Calculated properties

compound, symmetry, method, volume [Å^3/atom], expt.
HfIn2Zn, P4/mmm, DFT-HSE06, 19.9, -
K3BrCl2F6, C2/m, HISS, 23.4, -
Cd3ZnS2Se2, R3m, MS-PBEl, 26.1, -
SrZnGaN, P4/nmm, PET-MAD-S 1.6 (machine-learned potential), 18.1, -
YAuSn, P63mc, DFT-r2SCAN, 23.5, volume 22.87 Å³/atom (diffraction)
3R-MoSSe, R3m, rev-vdW-DF2, 19.1, -
AlAs4Ga2In, P-42m, r²SCAN-L, 24.3, -
Ge3Si7, I-4m2, DFT-HSE06, 20.9, -
Se2Sn, Pbcn, HISS, 25.7, Se2Sn (P-3m1): volume 25.73 Å³/atom (diffraction)
fluorite-type O2Sn, -, r²SCAN+rVV10, 10.8, O2Sn (P42/mnm): volume 11.97 Å³/atom (diffraction)
MoNb3W2, P2/m, DFT-r2SCAN, 16.8, -
Al5NP4, I-4, PET-OMAD-S (machine-learned potential), 17.9, -